TiCr2HfN2 in Pm, no. 6 (shear strain of +2.25% between the [100] and [010] directions) was studied in PBEsol, where its calculated electronic band gap equals 0.00 eV.
Within r2SCAN, PbZn5Sc2 in Amm2, no. 38 is found to have a calculated electronic band gap of 0.00 eV.
NiIrZr2Ge4 in Pm, no. 6 (+3% axial strain in the [001] direction) was studied in LDA, where its calculated electronic band gap equals 0.00 eV.
MnMoVGe in F-43m, no. 216 was studied in SCAN (remark: not the ground state; doubtful), where its calculated electronic band gap equals 0.00 eV.
Within B3LYP, AlBiLa2O6 in I4/m, no. 87 is found to have a calculated electronic band gap of 3.20 eV.
Within r2SCAN, WTi2Ge3 in Amm2 is found to have a calculated electronic band gap of 0.00 eV.
Within r2SCAN+D3(BJ), SeO2 (selenium dioxide) in P212121, no. 19 (shear strain of +3.6% between the [100] and [001] directions) is found to have a calculated electronic band gap of 3.71 eV.
Ga2In2STe5 in Cm, no. 8 (+3% isotropic strain within the (100) plane) was studied in HSE06, where its calculated electronic band gap equals 0.70 eV.
Within r2SCAN, Ga2CuAg2 in I4mm, no. 107 is found to have a calculated electronic band gap of 0.00 eV.
Within HSE06, BiCuLi2S4 in Pc, no. 7 is found to have a calculated electronic band gap of 0.91 eV.
Pd5Mn4 in I4/mmm, no. 139 was studied in HSE06 (remark: not the ground state), where its calculated electronic band gap equals 0.00 eV.
Within AM05, h-tungsten trioxide in P6/mmm, no. 191 (shear strain of +3.38% between the [1-100] and [0001] directions) is found to have a calculated electronic band gap of 0.44 eV. In experiments on WO3 (hexagonal, P6/mmm), the optical gap is 3.17 eV (nanostructure, hydrothermal nanosheet film grown with 20% ethanol, UV-Vis Tauc plot).
Within HSE06+D3, LiH3N3C3Se3Cl in R3m (at 4 GPa) is found to have a calculated electronic band gap of 1.62 eV.
SnSe (tin selenide) in I4/m, no. 87 (at p = 2 GPa) was studied in HSE06, where its calculated electronic band gap equals 0.94 eV. In the lab, SnSe (Pnma) at ambient pressure shows a band gap of 0.9 eV (indirect).
CdHg3S3Se in R3m was studied in HSE06, where its calculated electronic band gap equals 0.00 eV.
Within r2SCAN-L, Gd2B3C2 in Cmmm, no. 65 is found to have a calculated electronic band gap of 0.00 eV.
Within HSEsol, α-PbO2-type tin dioxide in Pbcn, no. 60 is found to have a calculated electronic band gap of 3.08 eV. Measurements on SnO2 (Pbcn) find a band gap of 3.74 eV (film, optical transmission).
Within LC-ωPBE, Cu2ScLuO2Se2 in P4mm, no. 99 (at p = 20 GPa) is found to have a calculated electronic band gap of 7.37 eV.
SnMn3N in Cmcm, no. 63 was studied in HSE06 (remark: doubtful: it relaxed to a cell whose proportions differ from the given one's by over 8%), where its calculated electronic band gap equals 0.00 eV.
GaSCl in Amm2, no. 38 was studied in r2SCAN+D3(BJ), where its calculated electronic band gap equals 2.98 eV.
PtBa4 in Pm-3m, no. 221 (-0.75% isotropic strain within the (001) plane) was studied in r2SCAN, where its calculated electronic band gap equals 0.00 eV.
Al2GaB2As5 in R3m, no. 160 was studied in evGW0@r2SCAN, where its calculated electronic band gap equals 1.14 eV.
ZnSnS2 in P3m1, no. 156 was studied in B1WC (remark: doubtful), where its calculated electronic band gap equals 0.66 eV.
Within optB88-vdW, C4H5NO4S in P-1 is found to have a calculated electronic band gap of 3.47 eV.